{"compound": "C15 Laves phase TaV₂", "method": "DFT (PBE)", "incompressibility [GPa]": 198, "measured": "bulk modulus = 194 GPa (resonant ultrasound spectroscopy)"}
{"compound": "Cs₂W₃O₉(TeO₃)", "space_group": "P6₃", "method": "HSEsol, Reuss's bound, as under hydrostatic pressure", "incompressibility [GPa]": 46}
{"compound": "trippkeite (CuAs₂O₄)", "method": "B3LYP, Reuss's bound, as under hydrostatic pressure", "incompressibility [GPa]": 8}
{"compound": "CsCl-type YMg", "method": "r²SCAN+D4", "incompressibility [GPa]": 45, "measured": "bulk modulus = 42 GPa (Voigt average from measured stiffnesses)"}
{"compound": "inverse spinel NiFe2O4", "space_group": "Imma", "method": "HSE06+D3", "remark": "D3 may have made this false", "incompressibility [GPa]": 213, "measured": "NiFe2O4 (spinel, Fd-3m): bulk modulus = 182 GPa"}
{"compound": "rock-salt BaS", "space_group": "Fm-3m", "method": "B3LYP", "incompressibility [GPa]": 41, "measured": "bulk modulus = 55.1 GPa (diamond-anvil powder XRD)"}
{"compound": "LiCrGe2O6", "space_group": "P21/c", "method": "r²SCAN+U", "incompressibility [GPa]": 110}
{"compound": "marcasite-type FeSe₂", "method": "vdW-DF3-opt2", "incompressibility [GPa]": 128, "measured": "bulk modulus = 121.6 GPa (marcasite-type orthorhombic, single crystal, 300 K, single-crystal X-ray microdiffraction in diamond anvil cell)"}
{"compound": "TlCl", "space_group": "Pm-3m", "system": "on the r2SCAN+rVV10 structure", "method": "AFQMC, under hydrostatic pressure", "remark": "in a supercell of 4 atoms, carried to the infinite crystal by the RPA", "incompressibility [GPa]": 29, "measured": "bulk modulus = 23.8 GPa"}
{"compound": "WB4", "space_group": "P63/mmc", "method": "BLYP, Reuss's bound, as under hydrostatic pressure", "incompressibility [GPa]": 262, "measured": "WB4 (hexagonal hP10, P63/mmc): bulk modulus = 262.5 GPa (single crystal, 295 K, single-crystal X-ray diffraction under pressure to 54 GPa)"}
{"compound": "Rh", "space_group": "Fm-3m", "method": "HSE06 hybrid DFT", "incompressibility [GPa]": 295, "measured": "bulk modulus = 266.5 GPa (300 K)"}
{"compound": "PbBi2S4", "space_group": "Pnma", "method": "revPBE", "remark": "it relaxed far from the starting structure", "incompressibility [GPa]": 22, "measured": "bulk modulus = 51 GPa (galenobismutite, single crystal, third-order Birch-Murnaghan fit to 20.9 GPa, X-ray diffraction under pressure)"}
{"compound": "Sr(NO₃)₂", "space_group": "Pa-3", "method": "BEEF-vdW", "incompressibility [GPa]": 28, "measured": "bulk modulus = 33.66 GPa (293 K, from ultrasonic elastic constants)"}
{"compound": "Gd3Ga5O12", "space_group": "Ia-3d", "method": "B3LYP", "incompressibility [GPa]": 161, "measured": "bulk modulus = 173.02 GPa (garnet, single crystal, 293 K, Hill average of single-crystal constants, adiabatic, ultrasonic pulse)"}
{"compound": "wolframite-type MnWO₄", "method": "HSEsol", "incompressibility [GPa]": 147, "measured": "bulk modulus = 131 GPa (single crystal, high-pressure single-crystal diffraction of Macavei and Schulz)"}
{"compound": "CaTiSiO5", "space_group": "C2/c", "method": "revPBE+D3", "incompressibility [GPa]": 127, "measured": "bulk modulus = 131.4 GPa (titanite A2/a, isothermal, high-pressure A2/a phase, fit to data above 3.6 GPa, K' fixed at 4, high-pressure X-ray diffraction)"}